We ran DFT (PBEsol) on tetragonal chromium monoboride (space group I4$_1$/amd) and found that its theoretical density is 6.42 g/cm^3, its signed distance to the hull of all other phases (positive above) is -67 meV per atom and its N(E$_F$) is 0.50 per eV per atom. Measurements on it find a density of 6200 kg/m³ (tetragonal). We ran r2SCAN+rVV10 on orthorhombic ordered Mg$_{0.25}$Hg$_{0.25}$Cd$_{0.5}$S (space group Pmn2$_1$) and found that its volume is 24.5 A^3/atom. When monoclinic lanthanum monosilicate(10-1) surface is calculated with HSE06, as a correction to r2SCAN, the EA (HSE06) is 0.69 eV and the ionization energy I from DFT-HSE06 is 6.91 eV. We ran r2SCAN+rVV10 on monoclinic LaSiTe$_3$ (space group P2$_1$/c) and found that its theoretical density is 5.67 g/cm^3, its signed distance to the hull of all other phases (positive above) is 1 meV per atom and its E$_{coh}$ is 4.31 eV per atom. We ran r2SCAN+rVV10 on monoclinic Cu$_{16}$Hg$_7$RuSi$_8$Te$_{24}$S$_8$ (space group Cm) and found that its theoretical density is 6.32 g/cm^3, its signed distance to the hull of all other phases (positive above) is 84 meV per atom and its E$_{coh}$ is 3.32 eV per atom. When the (0001) surface of MgTi2Ir3 (space group P-3m1) is calculated with DFT (r2SCAN), the surface energy γ is 1.87 J/m^2. When hexagonal Ba$_3$ZnSb$_2$O$_9$ (space group P6$_3$/mmc) is calculated with DFT (r2SCAN), the volume is 14.4 A^3/atom. When it is measured, the volume is 14.29 Å³/atom (diffraction). We ran RPBE on orthorhombic LiCuMnO$_4$(110) surface (space group Imma) and found that its RPBE molecular adsorption energy of NH$_3$ is -0.63 eV. When triclinic CuC$_2$H$_4$SI (space group P-1) is calculated with r2SCAN+rVV10, the modulus of rigidity (G) is 7 GPa and the E is 19 GPa. We ran r2SCAN+rVV10 on zirconium tin carbide MAX phase and found that its modulus of rigidity (G) is 89 GPa and its E is 220 GPa. When it is measured, the Young's modulus is 178 GPa (211 MAX phase). We ran HSE06+D3 on cubic Sc$_4$C$_3$ (space group I-43d) and found that its magnetization M is 0.00 μ_B/atom. When orthorhombic IrPdB(101) surface (space group Fdd2) is calculated with the study of adsorption in HSE06 (starting from r2SCAN's structures) (remark: on one of two sides that nearly tie), the ΔE_S* (HSE06) is -1.76 eV.